Computed values

DFT (PBE) gives a (10-10)-oriented trigonal C3NbTa2 surface (P-3m1) (8.2 Å slab) (remark: doubtful: it includes the strain energy of another functional's geometry) an E_surf of 3.40 J m⁻².
rVV10 gives cubic PdPt3Sn4Ti4 (P-43m) (remark: doubtful: it includes the strain energy of another functional's geometry) a formation enthalpy of -0.68 eV per atom.
r2SCAN meta-GGA gives a free-standing 2D crystal of monoclinic Se4TiZr (P2/m) (thickness of 4 layers) (remark: doubtful) a work function Φ of 5.45 eV.
DFT (PBEsol) gives a (001)-oriented monoclinic TaW6 surface (C2/m) (14.0 Å slab) an E_surf of 4.10 J m⁻².
DFT-LDA predicts that a free-standing 2D crystal of trigonal Pt2Se3Te (P3m1) (thickness of 2 layers) (remark: doubtful) has a work function Φ of 5.08 eV.
HSE06@PBE gives the (110) surface of zinc-blende InP (F-43m) (12.6 Å film) an ionization potential (IP) of 5.58 eV. Experiment gives the (110) surface of InP (F-43m) an ionisation energy of 5.77 eV (single crystal, (110) face, 1x1 surface).
PET-OMAD-S (machine-learned potential) gives a (110)-oriented cubic Na3Sb surface (10.7 Å slab) an E_surf of 0.37 J m⁻².
HSE06@PBE gives a (11-20)-oriented trigonal CdMgS2 surface (P3m1) (10.2 Å slab) an ionization potential (IP) of 6.88 eV.
HSE06 hybrid DFT predicts that a free-standing 2D crystal of 3R-S2W (R3m) (layer number N = 1) has a calculated E_g^dir of 2.416 eV. In the lab, bulk S2W (3R, R3m) shows a smallest direct gap of 2.06 eV (77 K, A exciton transition energy, exciton binding not added).
SevenNet-l3i5+D3(BJ) (machine-learned potential) gives orthorhombic O8Sn7Zn (Pmm2) a compression modulus of 34 GPa.
r2SCAN meta-GGA gives a (11-20)-oriented trigonal MoN2W surface (P3m1) (7.3 Å slab) a work function Φ of 4.13 eV.
HSE06@PBE gives the (100) surface of BaCdSbF (P4/nmm) (4.6 Å film) a calculated E_g^dir of 1.198 eV.
DFT (PBEsol) gives zinc-blende CdS (F-43m) a VRH Poisson's ratio of 0.370, a polycrystalline longitudinal elastic wave velocity v_l of 4.187 km/s, an aggregate shear-wave velocity V_S of 1.904 km/s and a Debye temperature from elastic constants of 219.0 K. As measured, CdS (P63mc) has a Poisson's ratio of 0.364 (isotropic average of measured elastic constants) and a longitudinal speed of sound of 4.47 km/s. As measured, CdS (hexagonal, point group 6mm, P63mc) has a transverse speed of sound of 1800 m/s (single crystal, shear mode). As measured, CdS (wurtzite, P63mc) has a Debye temperature of 215 K (calorimetric, low-temperature limit).
DFT (PBE) gives a (100)-oriented monoclinic Rh5Ru surface (C2/m) (5.7 Å slab) a work function Φ of 4.82 eV.
DFT-LDA gives MnP-type TeZr (Pnma) a DOS within ~0.2 eV of E_F of 0.427 states/eV per atom.
PET-OMAD-S (machine-learned potential) gives a (100)-oriented tetragonal Pt3W surface (I4/mmm) (5.9 Å slab) an E_surf of 2.64 J m⁻².